With DFT-PBEsol, we obtain for GaAgSeTe (Cc) (+2.4% biaxial strain in the (001) plane, other dimensions held) a mean NN distance of 2.567 angstrom, a shortest Se–X distance (X in the first shell) of 2.474 angstrom and a first-shell Se bond distance (max.) of 2.663 angstrom.
With rev-vdW-DF2, we obtain for Pt5S7Se3 (P3m1) (-1.6% uniaxial strain along [1-100]) a volume of 19.0 Å³/atom.
With HSE06@PBE, we obtain for rutile HfO2 (P42/mnm) (+1.6% biaxial strain in the (001) plane) a theoretical min. direct gap of 5.720 eV. When unstrained HfO2 (monoclinic, P21/c) is measured, the smallest direct gap is 5.61 eV (powder, 300 K, diffuse reflectance).
Calculations on BiSbTe3 (C2) with SevenNet-l3i5 (machine-learned potential) (remark: doubtful: it relaxed to a cell whose proportions differ from the given one's by over 8%; without LO-TO splitting) yield a highest-frequency Γ mode without LO–TO splitting of 140 cm^-1. When BiSbTe3 (alloy, R-3m) is measured, the highest zone-centre phonon is 155.5 cm⁻¹ (Raman).
Calculations on GeSi3 (P-4m2) with DFT (LDA) yield a theoretical min. direct gap of 0.536 eV.
Calculations on Al2Ni (Fm-3m) (on the lattice of AuAl2) with DFT-PBEsol yield a net spin moment of 0.00 μ_B/atom.
With DFT-PBE, we obtain for Cu3Al (P4/mmm) (-4.5% uniaxial strain along [001], other dimensions held) (remark: doubtful) a first-shell Al bond distance (max.) of 2.597 angstrom.
With PET-OMat-S (machine-learned potential), we obtain for Pb3Bi2 (P-3m1) (remark: doubtful: it relaxed to a cell whose proportions differ from the given one's by over 8%) a K_0 of 35 GPa.
Calculations on ZrNa4CO6 (C2) with PBE0@PBE yield a theoretical energy band gap of 5.81 eV.
Calculations on SnPtCuAu (F-43m) with DFT-PBE yield a DOS near E_F (about ±0.2 eV) of 0.409 states/eV per atom and an avg. Fermi velocity v_F of 8.656 10⁵ m/s.
Calculations on FeV3Zr2 (R-3m) with WC yield a theoretical energy band gap of 0.00 eV.
Calculations on Bi2TiFeO6 (Amm2) with MACE-MPA-0 (machine-learned potential) (remark: without LO-TO splitting) yield a highest-frequency Γ mode without LO–TO splitting of 701 cm^-1.
With PBE+D3(BJ), we obtain for CuBi2ScSe5 (P3m1) a formation energy of -0.64 eV per atom.
With DFT-r2SCAN, we obtain for AlInN2 (P-4m2) (remark: doubtful: it includes the strain energy of another functional's geometry) a total energy with respect to the Pmn21 structure of 7.36 meV atom⁻¹.
Calculations on Mn2RbKF6 (Fm-3m) with rSCAN (remark: doubtful: it includes the strain energy of another functional's geometry) yield a formation energy of -3.03 eV per atom.
Calculations on wurtzite InP (P63mc) with r2SCAN+D4 (remark: doubtful) yield a static dielectric constant ε_0 of 12.0. When InP (F-43m) is measured, the static permittivity is 12.61 (298 K, infrared).
With DFT (LDA), we obtain for a nanosheet of Hf3S4Se2 (remark: doubtful) an effective mass of electrons of 0.40 m_0.
With DFT-PBE, we obtain for a nanosheet of Sn3S4Se2 (+1% biaxial strain in its plane) (remark: doubtful) an EA of 4.91 eV.
Calculations on CoGe (P-3m1) with DFT-PBEsol yield a net spin moment of 0.70 μ_B/atom.
Calculations on cubic TiBaO3 with DFT-r2SCAN (remark: doubtful) yield a m_h* (harmonic average over directions) of 1.188 m_0.
With DFT (LDA), we obtain for IrCu3 (Cmmm) a DOS near E_F (about ±0.2 eV) of 0.547 states/eV per atom and an avg. Fermi velocity v_F of 5.193 10⁵ m/s.
Calculations on rock-salt AlN (-1% uniaxial strain along [111]) with B3LYP yield a theoretical energy band gap of 6.34 eV. In the lab, unstrained AlN (hexagonal) shows a band gap of 6.2 eV (300 K, direct).
Calculations on Si2GeO6 (C222) (-1% biaxial strain in the (010) plane) with PET-MAD-S 1.6 (machine-learned potential) yield a volume of 14.4 Å³/atom.
With PW91, we obtain for a sheet of W3MoTe8 an EA of 3.76 eV.
Calculations on Cu2SbBr (P3m1) (at 0.5 GPa) with DFT (LDA) yield a DOS near E_F (about ±0.4 eV) of 0.389 states/eV per atom.
With DFT-r2SCAN, we obtain for Nb3Sn (Pm-3m) a volume of 18.7 Å³/atom. Experiment gives Nb3Sn (Pm-3n) a volume of 18.33 Å³/atom (diffraction).
Calculations on hexagonal La2O3 (P-3m1) (+3% biaxial strain in the (0001) plane) with PET-OMat-S (machine-learned potential) yield a strain energy of 18.15 meV atom⁻¹ and a mean biaxial stress (tension positive) of 5.672 GPa.
Calculations on orthorhombic tridymite (SiO2) (C2221) with DFT-PBE yield an a-axis length of 5.044 angstrom, a cell parameter along the b axis of 8.923 angstrom, a unit cell dimension c of 8.378 angstrom, a density of 2.116 g cm⁻³, a mean NN distance of 1.620 angstrom and a shortest Si–X distance (X in the first shell) of 1.616 angstrom. As measured, it has a = 5.034, b = 8.755, c = 8.212 Å (diffraction, on the paper's own axes) and a density of 2.26 g/cm³ (α-tridymite).
With vdW-DF-C09, we obtain for Hf3TiS3Se5 (P3m1) a volume of 22.7 Å³/atom.
With DFT-PBEsol, we obtain for PtCo5Fe4 (Cmmm) a net spin moment of 1.94 μ_B/atom.
With PBE+U, we obtain for CdCo4Mn3O12 (Im-3) a volume of 9.9 Å³/atom.
With DFT-PBE, we obtain for HfVSi2 (Pmmm) a lowest ω_opt(Γ) (< 0 if imaginary) of -78.05 cm^-1.